β-SbO2 / GGA-PBEsol / volume: 12.8 Å³ per atom [expt.: volume = 12.66 Å³/atom (diffraction)]
MnB2 [P6/mmm] / BLYP (remark: not the ground state) / volume: 7.8 Å³ per atom [expt.: volume = 7.93 Å³/atom (diffraction)]
rock-salt YAs, under an applied pressure of 3 GPa / GGA-PBE / volume: 23.8 Å³ per atom [expt.: YAs (Fm-3m) at ambient pressure: volume = 24.21 Å³/atom (diffraction)]
Mg2Pb3S4Se [Imm2] / PET-OMat-S (machine-learned potential) / volume: 24.2 Å³ per atom
LiScAs2O7 [C2], -2.4% axial strain in the [100] direction / PET-OMAD-S (machine-learned potential) / volume: 12.5 Å³ per atom
ZnRh2O4 spinel, (001) plane strained biaxially by +1% / GGA-PBE / volume: 11.5 Å³ per atom [expt.: unstrained ZnRh2O4 (Fd-3m): volume = 11.12 Å³/atom (diffraction)]
SrLi4CTe [R3m] / GGA-PBE / volume: 18.1 Å³ per atom
Li4WO4 [I4/m], -1% uniaxial strain along [100] / GGA-PBEsol / volume: 10.3 Å³ per atom